Computed values

When BaTiO3 (P4mm) is measured, the band gap is 3.2 eV (tetragonal, approximate). At the TASK level, tetragonal barium titanium oxide (P4mm) shows a calculated band-gap energy of 2.59 eV.

At the MACE-MPA-0+D3(BJ) (machine-learned potential) level, monoclinic MgCdZn$_2$Se$_4$ (Pm) shows a Hill-averaged shear modulus G$_H$ of 18.12 GPa and a Young's modulus E in the Hill approximation of 48.84 GPa.

At the DFT (PBE) level, trigonal LaLuSc$_2$O$_6$ (P$\bar{3}$m1) shows a hole eff. mass (directional harmonic avg.) of 1.890 m_0.

According to HSE06@PBE, orthorhombic WMo$_3$S$_8$ (Pmm2) (under 4.5 GPa pressure) has a calculated minimum vertical band gap of 1.776 eV.

According to mBJ, orthorhombic SnGe$_2$O$_6$ (C222) has an effective mass of electrons of 0.50 m_0.

Measurements on Au (phase not stated) find a band gap of 0 eV (a metal, no gap). According to RPBE, hcp gold (initial structure: hcp) has a calculated band-gap energy of 0.00 eV.

According to rVV10, monoclinic HfPtS$_2$Se$_2$ (P2/m) has a formation energy from the elements of -0.89 eV per atom.

According to DFT (PBEsol), baddeleyite-type titania (P2$_1$/c) has a distance from oxygen to the closest atom in its first coordination shell of 1.871 Å and a maximum first-shell bond length around oxygen of 2.179 Å.

According to DFT (PBE), HgZn7SeTe7 (Pm) (+1% uniaxial strain along [001]) has an atomic volume of 29.8 Å^3/atom.

At the DFT (PBEsol) level, a nanosheet of Ga$_2$TeSe (remark: doubtful) shows an electron affinity (EA) of 4.15 eV.

At the DFT (PBEsol) level, orthorhombic Sr$_2$HfTiO$_6$ (Pmm2) shows a formation energy from the elements of -3.35 eV per atom.

Experiment gives unstrained LuFe2O4 (charge-ordered layered rhombohedral-derived, R-3m) a saturation moment per atom of 0.4143 μB (magnetisation). According to HSE06 hybrid DFT, LuFe2O4 (C2/m) (+2% biaxial strain in the (001) plane) has a net magnetic moment μ of 0.00 μB per atom.

At the MACE-MPA-0 (machine-learned potential) level, Sr2HfRuO6 (C2/m) shows an atomic volume of 13.3 Å^3/atom.

When AgIn2 (I4/mcm) is measured, the volume is 22.17 Å³/atom (diffraction). At the r2SCAN meta-GGA level, cubic AgIn$_2$ (Fm$\bar{3}$m) shows an atomic volume of 24.2 Å^3/atom.

According to DFT (PBE), IrPtGe2 (Pmc21) has a lattice constant a of 3.724 Å, a unit cell dimension b of 6.275 Å, a c of 5.605 Å, a ρ$_{calc}$ of 13.50 g/cm³, a nearest-neighbor distance averaged over all atoms of 2.492 Å and a distance from germanium to the closest atom in its first coordination shell of 2.492 Å.

According to HSE06@PBE, tetragonal InGa$_3$Al$_2$N$_6$ (P$\bar{4}$m2) (ε$_{biax}$ = +1.5% in the (001) plane) has a calculated band-gap energy of 2.46 eV.